Simulation summary

With r2SCAN meta-GGA, we obtain for Zn3AgLa2 (space group Cm) a density of 7.063 g/cm3, a mean nearest-neighbour distance of 2.826 Å, a unit-cell edge length a of 10.63 Å, a lattice constant b of 4.676 Å, a cell length c of 7.512 Å and a β (conventional cell) of 132.9 degrees.

With r2SCAN meta-GGA, we obtain for In5AlSb6 (space group R3) a density of 5.397 g/cm3, a mean nearest-neighbour distance of 2.768 Å, a unit-cell edge length a of 7.923 Å, a cell length c of 22.61 Å and an average distance from the Sb site to the atoms in its nearest-neighbour shell of 2.789 Å.

With r2SCAN meta-GGA, we obtain for Ta2BiInO8 (space group P-1) a density of 8.830 g/cm3, a mean nearest-neighbour distance of 1.982 Å, a unit-cell edge length a of 5.368 Å, a lattice constant b of 7.600 Å, a cell length c of 7.642 Å and an average bond length from Bi to its 7 closest atoms of 2.451 Å.

With r2SCAN meta-GGA, we obtain for LiNa3Cl4 (space group Imm2) a density of 1.797 g/cm3, a mean nearest-neighbour distance of 2.612 Å, a unit-cell edge length a of 4.581 Å, a lattice constant b of 10.97 Å, a cell length c of 8.004 Å and an average bond length from Li to its 5 closest atoms of 2.610 Å.

Calculations on In3GaAs3Sb (space group Cm) with r2SCAN meta-GGA yield a density of 5.532 g/cm3, a mean nearest-neighbour distance of 2.576 Å, a unit-cell edge length a of 14.30 Å, a lattice constant b of 4.325 Å, a cell length c of 7.493 Å and a β (conventional cell) of 99.81 degrees.

With r2SCAN meta-GGA, we obtain for OsRbCsO2F4 (space group Cm) a density of 5.376 g/cm3, a mean nearest-neighbour distance of 2.139 Å, a unit-cell edge length a of 10.42 Å, a lattice constant b of 6.255 Å, a cell length c of 4.895 Å and a β (conventional cell) of 90.64 degrees.

With HSE06 hybrid DFT, we obtain for Rb2LiTlI4 (space group P2/m) a density of 4.223 g/cm3, a mean nearest-neighbour distance of 3.326 Å, a unit-cell edge length a of 8.597 Å, a lattice constant b of 5.013 Å, a cell length c of 8.589 Å and a β (conventional cell) of 109.0 degrees.

With r2SCAN meta-GGA, we obtain for Cu3AgCo (space group R3m) a density of 9.360 g/cm3, a mean nearest-neighbour distance of 2.543 Å, a unit-cell edge length a of 2.612 Å, a cell length c of 32.19 Å and a mean distance d_avg of the 12 nearest atoms from the Co site of 2.635 Å.

With r2SCAN meta-GGA, we obtain for CuMn (space group P4/mmm) a density of 7.601 g/cm3, a mean nearest-neighbour distance of 2.633 Å, a unit-cell edge length a of 2.633 Å, a cell length c of 3.733 Å and a mean distance d_avg of the 12 nearest atoms from the Cu site of 2.635 Å.

With r2SCAN meta-GGA, we obtain for La2AsTe (space group R3m) a density of 6.187 g/cm3, a mean nearest-neighbour distance of 3.109 Å, a unit-cell edge length a of 4.380 Å, a cell length c of 23.28 Å and a mean distance d_avg of the 6 nearest atoms from the La site of 3.194 Å.

With r2SCAN meta-GGA, we obtain for MoRb2I4Br2 (space group I4/mmm) a density of 4.432 g/cm3, a mean nearest-neighbour distance of 2.946 Å, a unit-cell edge length a of 8.247 Å, a cell length c of 10.29 Å and an average distance from the I site to the atoms in its nearest-neighbour shell of 2.796 Å.

With r2SCAN meta-GGA, we obtain for Pd2LaMg (space group R-3m) a density of 7.169 g/cm3, a mean nearest-neighbour distance of 2.802 Å, a unit-cell edge length a of 4.538 Å, a cell length c of 14.65 Å and a mean distance d_avg of the 10 nearest atoms from the Pd site of 2.951 Å.

With HSE06 hybrid DFT, we obtain for Rh4As4Se3S (space group R3) a density of 7.951 g/cm3, a mean nearest-neighbour distance of 2.401 Å, a unit-cell edge length a of 8.313 Å, a cell length c of 10.26 Å, an average bond length from S to its 4 closest atoms of 2.417 Å and an average bond length from Se to its 4 closest atoms of 2.462 Å.

With DFT (PBEsol), we obtain for SnGe3Te8 (space group P-4) a density of 5.667 g/cm3, a mean nearest-neighbour distance of 2.619 Å, a cell length c of 11.23 Å and a mean distance d_avg of the 2 nearest atoms from the Te site of 2.650 Å.

In the lab, AlRh (Pm-3m) shows a density of 8.1 g/cm³ (X-ray). Calculations on AlRh (space group P4_2/mmc) with r2SCAN meta-GGA yield a density of 7.695 g/cm3, a mean nearest-neighbour distance of 2.602 Å, a unit-cell edge length a of 5.515 Å, a cell length c of 3.686 Å and a mean distance d_avg of the 12 nearest atoms from the Rh site of 2.690 Å.

Calculations on Cu3V (space group Pm-3m) with r2SCAN meta-GGA yield a density of 7.963 g/cm3, a mean nearest-neighbour distance of 2.612 Å, a unit-cell edge length a of 3.693 Å and a mean distance d_avg of the 12 nearest atoms from the Cu site of 2.612 Å.

Experimentally, CaSeO4 (I41/a) has a density of 3.93 g/cm³ (tetragonal) and a = 5.054, c = 11.678 Å (single crystal, single-crystal X-ray diffraction). Calculations on CaSeO4 (space group I4_1/a) with r2SCAN meta-GGA yield a density of 4.068 g/cm3, a mean nearest-neighbour distance of 1.788 Å, a unit-cell edge length a of 5.069 Å, a cell length c of 11.63 Å and an average bond length from Se to its 4 closest atoms of 1.656 Å.

Calculations on Ba4Ge2SeS7 (space group P1) with r2SCAN meta-GGA yield a density of 4.155 g/cm3, a mean nearest-neighbour distance of 2.490 Å, a unit-cell edge length a of 6.802 Å, a lattice constant b of 6.912 Å, a cell length c of 8.972 Å and an average bond length from Ge to its 4 closest atoms of 2.230 Å.

Calculations on Ga5P4As (space group I-4) with r2SCAN meta-GGA yield a density of 4.388 g/cm3, a mean nearest-neighbour distance of 2.369 Å, a unit-cell edge length a of 8.685 Å, a cell length c of 5.493 Å and a mean distance d_avg of the 4 nearest atoms from the Ga site of 2.379 Å.

With DFT (PBEsol), we obtain for TlCuI4 (space group I-4) a density of 5.659 g/cm3, a mean nearest-neighbour distance of 2.607 Å, a unit-cell edge length a of 6.131 Å, a cell length c of 12.11 Å and a mean distance d_avg of the 4 nearest atoms from the Tl site of 2.841 Å.

Experiment gives InCuS2 (roquesite, chalcopyrite type, I-42d) a density of 4.74 g/cm³ (from X-ray cell). With DFT (PBEsol), we obtain for InCuS2 (space group P3m1) a density of 5.326 g/cm3, a mean nearest-neighbour distance of 2.327 Å, a unit-cell edge length a of 3.752 Å, a cell length c of 6.203 Å and a mean distance d_avg of the 4 nearest atoms from the Cu site of 2.323 Å.

With r2SCAN meta-GGA, we obtain for Cu3ScAl2O6 (space group C2/m) a density of 4.931 g/cm3, a mean nearest-neighbour distance of 1.884 Å, a unit-cell edge length a of 5.143 Å, a lattice constant b of 8.911 Å, a cell length c of 5.921 Å and a β (conventional cell) of 106.9 degrees.

Calculations on Ag2HgGeS2TeSe (space group P1) with r2SCAN meta-GGA yield a density of 6.111 g/cm3, a mean nearest-neighbour distance of 2.424 Å, a unit-cell edge length a of 5.846 Å, a lattice constant b of 5.878 Å, a cell length c of 7.251 Å and a mean distance d_avg of the 4 nearest atoms from the Ge site of 2.371 Å.

Calculations on Zn5Cd3O8 (space group P3m1) with r2SCAN meta-GGA yield a density of 6.158 g/cm3, a mean nearest-neighbour distance of 1.997 Å, a unit-cell edge length a of 3.337 Å, a cell length c of 22.15 Å and a mean distance d_avg of the 4 nearest atoms from the Cd site of 2.162 Å.

Calculations on Hg5S4Se (space group I-4) with r2SCAN meta-GGA yield a density of 7.526 g/cm3, a mean nearest-neighbour distance of 2.572 Å, a unit-cell edge length a of 9.448 Å, a cell length c of 5.983 Å and a mean distance d_avg of the 4 nearest atoms from the Hg site of 2.589 Å.

In the lab, LuPd (Pm-3m) shows a = 3.422 Å (diffraction). With DFT (PBEsol), we obtain for CsCl-type LuPd (space group Pm-3m) a density of 11.97 g/cm3, a mean nearest-neighbour distance of 2.938 Å, a unit-cell edge length a of 3.392 Å and a mean distance d_avg of the 8 nearest atoms from the Lu site of 2.938 Å.

Calculations on InGeP (space group Cm) with DFT (PBEsol) yield a density of 6.120 g/cm3, a mean nearest-neighbour distance of 2.707 Å, a unit-cell edge length a of 4.710 Å, a lattice constant b of 4.709 Å, a cell length c of 5.758 Å and a β (conventional cell) of 111.9 degrees.

With r2SCAN+D3(BJ), we obtain for Sc2OS2 (space group Cmc2_1) a density of 3.497 g/cm3, a mean nearest-neighbour distance of 2.274 Å, a unit-cell edge length a of 3.516 Å, a lattice constant b of 13.78 Å, a cell length c of 6.665 Å and an average distance from the Sc site to the atoms in its nearest-neighbour shell of 2.337 Å.

Calculations on SnIn3Ba2 (space group Cm) with r2SCAN meta-GGA yield a density of 6.129 g/cm3, a mean nearest-neighbour distance of 3.174 Å, a unit-cell edge length a of 12.35 Å, a lattice constant b of 4.955 Å, a cell length c of 8.298 Å and a β (conventional cell) of 128.0 degrees.

As measured, PbFBr (P4/nmm) has a = 4.188, c = 7.605 Å (tetragonal). With HSE06 hybrid DFT, we obtain for matlockite-type PbFBr a density of 7.304 g/cm3, a mean nearest-neighbour distance of 2.768 Å, a unit-cell edge length a of 4.152 Å, a cell length c of 8.074 Å and a mean distance d_avg of the 13 nearest atoms from the Br site of 3.540 Å.

Calculations on Nb2AlN (space group R-3m) with DFT (PBEsol) yield a density of 6.752 g/cm3, a mean nearest-neighbour distance of 2.347 Å, a unit-cell edge length a of 2.976 Å, a cell length c of 21.82 Å and a mean distance d_avg of the 3 nearest atoms from the Nb site of 2.168 Å.

Calculations on In5P3As2 (space group C2) with r2SCAN meta-GGA yield a density of 5.060 g/cm3, a mean nearest-neighbour distance of 2.576 Å, a unit-cell edge length a of 13.38 Å, a lattice constant b of 5.986 Å, a cell length c of 9.462 Å and a β (conventional cell) of 135.0 degrees.